According to DFT (PBEsol), InScO3 (Cm) (remark: without LO-TO splitting) has a highest zone-center phonon of 646 cm⁻¹.

At the DFT (PBEsol) level, CoCuYBaO5 (P4mm, #99) shows a lattice constant a of 3.811 Å, a lattice constant c of 7.419 Å, a density of 6.608 g/cm³, a mean distance to the nearest neighbour of 2.038 Å, a shortest distance from Cu to its first shell of neighbours of 1.922 Å and a longest distance from Cu to its first shell of neighbours of 1.922 Å.

At the PBEsol+D3 level, cubic perovskite barium germanate (Pm-3m, #221) (relaxed from Pm-3m) (remark: doubtful: it includes the strain energy of another functional's geometry) shows a formation energy of -2.3 eV per atom.

According to DFT (PBEsol), monoclinic InGaO3 (C2/m) (+0.8% biaxial strain in the (001) plane) has an electron effective mass of 0.20 electron masses.

At the DFT (PBEsol) level, BiInZnNi (P3m1, #156) ((0001) biaxial strain, ε = +1.5%) shows a volume of 20 Å³ per atom.

According to DFT (PBE), NaGaSi2O6 (C2/c) (+1.5% uniaxial strain along [100]) has a lattice constant a of 9.873 Å, a lattice constant b of 8.801 Å, a lattice constant c of 5.353 Å, a density of 3.690 g/cm³, a mean distance to the nearest neighbour of 1.743 Å and a shortest distance from Na to its first shell of neighbours of 2.409 Å. Experiment gives NaGaSi2O6 (clinopyroxene (beta, low-density form), C2/c) a = 9.544, b = 8.685, c = 5.266 Å (single crystal, 110 K, single-crystal XRD, on the paper's own axes).

According to WC, scandium niobate (P-4m2, #115) (at the lattice parameters of AlNbO4) has a calculated smallest direct gap of 2.232 eV. As measured, unstrained ScNbO4 (monoclinic wolframite-type, P2/c) has a band gap of 4.8 eV (powder, UV-vis diffuse reflectance).

At the DFT (PBEsol) level, MnCuZnAl (P4mm) (at 8 GPa) shows a density of states within about 0.2 eV of the Fermi level of 0.429 states/eV per atom, a mean Fermi velocity of 4.327 10⁵ m/s, a spin polarisation near the Fermi level of -27.52 % and a largest spin moment on one atom of 2.252 μB.

According to DFT (PBE), Zn12Mn5Lu2 (R-3m, #166) has a formation energy of -0.1 eV per atom.

According to RPBE, ordered Ga0.5Al0.5Sb (P3m1, #156) has a volume of 31 Å³ per atom.

According to DFT (PBE), a sheet of AlN has a calculated band gap of 2.9 eV.

At the DFT (PBEsol) level, NbSF2 (P4/mmm) shows a bulk modulus of 110 GPa.

At the DFT (r2SCAN) level, silicon carbide (P3m1, #156) ((10-10) biaxial strain, ε = -1.5%) shows a hole mass (harmonic mean over directions) of 0.536 m_e. Experiment gives unstrained SiC (4H, P63mc) a hole mass of 1 m_e (300 K).

According to PBE+rVV10L, Co7Ta4Ge6 (Im-3m, #229) (remark: doubtful: it includes the strain energy of another functional's geometry) has a formation energy of -0.3 eV per atom.

According to DFT (PBEsol), V2ScN2Br (P-6m2, #187) has an elastic constant C33 of 415.8 GPa, an elastic constant C44 of 31.11 GPa, a Poisson's ratio (Hill average) of 0.313, a longitudinal speed of sound in a polycrystal of 6.783 km/s, a transverse speed of sound in a polycrystal of 3.537 km/s and an elastic Debye temperature of 506.2 K.

According to DFT (r2SCAN), ZnIn2SnO6 (P-6m2) (at 5 GPa) has a volume of 12 Å³ per atom.